First-principles data

Compound  Space group  System  Functional  Remark  Result  lab value
Cd3Pt4Zn  I4/mmm  -  PBEsol  -  electronic density of states near the Fermi level (within about 0.2 eV) 0.253 states/eV per atom  -
Y3RuZn2  P4/mmm  -  optB88-vdW  -  electronic density of states near the Fermi level (within about 0.2 eV) 0.857 states/eV per atom  -
Sr2Zn2GeSn  P-6m2  lattice fixed to that of Ba2Zn2GeSn  HSE06  doubtful  electronic density of states near the Fermi level (within about 0.2 eV) 0.256 states/eV per atom  -
Co2FeSi  Fm-3m  uniaxial [001] strain of -2.4%  PBEsol  -  electronic density of states near the Fermi level (within about 0.2 eV) 1.172 states/eV per atom; mean Fermi velocity ⟨vF⟩ 2.172 10⁵ m/s; spin polarisation near the Fermi level -67.90 %; largest local magnetic moment (spin contribution) 2.701 μB; strain energy 3.116 meV atom⁻¹; uniaxial stress σ (positive in tension) -3.338 GPa  unstrained Co2FeSi (L2_1 full Heusler, Fm-3m): ordered moment = 2.6 μB (for Fe, 300 K, XMCD at L2)
CaCo2Si2N  I4/mmm  -  PBEsol  -  electronic density of states near the Fermi level (within about 0.2 eV) 0.607 states/eV per atom; G_VRH 58.76 GPa; isotropic Young's modulus in the Voigt–Reuss–Hill (VRH) scheme 156.6 GPa; elastic tensor component C11 181.5 GPa; elastic tensor component C12 127.8 GPa; elastic tensor component C13 123.0 GPa  -
Zr2MoRh  P4/mmm  on the lattice of Zr2MoAg  HISS  -  electronic density of states near the Fermi level (within about 0.2 eV) 0.680 states/eV per atom; mean Fermi velocity ⟨vF⟩ 3.983 10⁵ m/s  -
LiTlMoF6  P312  -  r2SCAN+rVV10  -  electronic density of states near the Fermi level (within about 0.2 eV) 0.600 states/eV per atom; spin polarisation near the Fermi level 100 %; largest local magnetic moment (spin contribution) 1.297 μB  -
MAX-phase Ta2GaC  -  -  LDA  -  electronic density of states near the Fermi level (within about 0.2 eV) 0.378 states/eV per atom  -
SnSi2Ge3  P3m1  -1% biaxial strain in the (0001) plane  AM05  -  electronic density of states near the Fermi level (within about 0.2 eV) 0.100 states/eV per atom; strain energy 2.297 meV atom⁻¹; mean biaxial stress (tension positive) -1.517 GPa  -
VFe3  Pm-3m  -  LDA  -  electronic density of states near the Fermi level (within about 0.2 eV) 1.235 states/eV per atom; mean Fermi velocity ⟨vF⟩ 3.211 10⁵ m/s; spin polarisation near the Fermi level -15.64 %; largest local magnetic moment (spin contribution) 0.755 μB  -
TaNi2Si2  I4/mmm  -  SG4  -  electronic density of states near the Fermi level (within about 0.2 eV) 0.481 states/eV per atom; G_VRH 84.58 GPa; isotropic Young's modulus in the Voigt–Reuss–Hill (VRH) scheme 224.8 GPa; elastic tensor component C11 283.7 GPa; elastic tensor component C12 189.8 GPa; elastic tensor component C13 172.2 GPa  -
SrPtGa2Si  I4mm  lattice fixed to that of SrPtAl2Si  PBEsol  -  electronic density of states near the Fermi level (within about 0.2 eV) 0.383 states/eV per atom; intraband plasma frequency ωp (isotropic average) 5.327 eV; basal-plane Drude plasma energy ħω_p 5.404 eV; free-carrier plasma energy in the c direction 5.167 eV; (ρλ)_avg over directions 13.25 10⁻¹⁶ Ω m²; ab-plane ρ × λ 12.58 10⁻¹⁶ Ω m²  -
Na2Fe2OTe2  I4/mmm  lattice fixed to that of Na2Fe2OSe2  LDA  -  electronic density of states near the Fermi level (within about 0.2 eV) 0.946 states/eV per atom; spin polarisation near the Fermi level -23.83 %; largest local magnetic moment (spin contribution) 2.722 μB  -
Cr2AlB  P6_3/mmc  -  optB86b-vdW  -  electronic density of states near the Fermi level (within about 0.2 eV) 0.883 states/eV per atom  -
BaCaPtGa  R3m  -  r2SCAN  -  electronic density of states near the Fermi level (within about 0.2 eV) 0.909 states/eV per atom; intraband plasma frequency ωp (isotropic average) 3.497 eV; basal-plane Drude plasma energy ħω_p 3.803 eV; free-carrier plasma energy in the c direction 2.786 eV; (ρλ)_avg over directions 17.78 10⁻¹⁶ Ω m²; ab-plane ρ × λ 15.02 10⁻¹⁶ Ω m²  -
VFeP  P6_3/mmc  -  PBEsol  -  electronic density of states near the Fermi level (within about 0.2 eV) 1.104 states/eV per atom  -